Na2S2O8 (P-1): calculated and measured properties

Volume: calculated: MACE-MPA-0 (machine-learned potential) 13.72 Å³/atom; HSE06 hybrid DFT 13.06 Å³/atom; r2SCAN meta-GGA 12.75 Å³/atom; PET-OMAD-S (machine-learned potential) 13.1 Å³/atom; r2SCAN+D3(BJ) 12.46 Å³/atom; DFT (PBEsol) 13.01 Å³/atom | lab: 12.66 Å³/atom (150 K, diffraction)
Density: calculated: r2SCAN meta-GGA 2.58 g/cm³; HSE06 hybrid DFT 2.496 g/cm³ | lab: 2.4 g/cm³ (298 K)